Computed values

formula & space group & case & expt. & method & remark & theoretical minimum direct band gap [eV] \\
\hline
Hg$_{2}$SnSe$_{4}$ & #82 & -3% biaxial strain in the (001) plane & - & PBE & - & 0.205 \\
Li$_{8}$GeO$_{6}$ & #185 & - & - & HSE06@PBE & - & 5.415 \\
LiAgTa$_{2}$O$_{6}$ & #155 & -1.5% biaxial strain in the (0001) plane & - & HSE06@PBE & - & 3.882 \\
GeSi$_{3}$O$_{8}$ & #65 & +2.4% biaxial strain in the (001) plane & - & PBE0@PBE & - & 6.404 \\
CdAl2Te4 & Fd-3m & - & - & HSE06@PBE & - & 1.451 \\
HfZrO$_{4}$ & #115 & -0.5% biaxial strain in the (001) plane & - & GW (G₀W₀@LDA) & - & 6.198 \\
C & #227 & +1% biaxial strain in the (001) plane, other dimensions held & unstrained C (Fd-3m): smallest direct gap 7.3 eV (ultraviolet reflectance with Kramers-Kronig analysis) & HSE06 & - & 6.725 \\
CdZnSSe & R3m & - & Cd0.5Zn0.5S0.5Se0.5 (wurtzite, P63mc): band gap 2.43 eV (film, 300 K, optical transmission) & PBE+rVV10L & - & 0.623 \\
Ga$_{2}$Al$_{2}$P$_{3}$As & #38 & +1.8% shear strain between [001] and [010] & - & GW (G₀W₀@PBE) & - & 2.071 \\
ScGe$_{2}$SbTe$_{5}$ & #156 & -3% biaxial strain in the (0001) plane, other dimensions held & - & HSE06 & doubtful: the step to a band edge, which was taken from another method's bands, may not hold here & 0.482 \\
cubic perovskite YAlO$_{3}$ & #221 & at 5 GPa & - & PBE0@PBE & - & 6.114 \\
rock-salt YN & #225 & +0.8% biaxial strain in the (001) plane & unstrained YN (Fm-3m): smallest direct gap 1.45 eV (powder, optical absorption edge) & GW (G₀W₀@PBEsol) & - & 1.163 \\
PtSn2Nb2S10 & Cm & - & - & PBE0@PBE & doubtful: the step to a band edge, which was taken from another method's bands, may not hold here & 0.997 \\
Sr2Ca2As2O & Cmm2 & -1% biaxial strain in the (100) plane & - & LAK & - & 1.854 \\
high tridymite (SiO$_{2}$) & - & +1.6% uniaxial strain along [0001] & unstrained SiO2 (P42/mnm): optical gap 8.75 eV (single crystal, 290 K, optical absorption threshold) & PBEsol & - & 5.365 \\
Li4NaF5 & I4/mmm & - & - & mBJ & - & 11.52 \\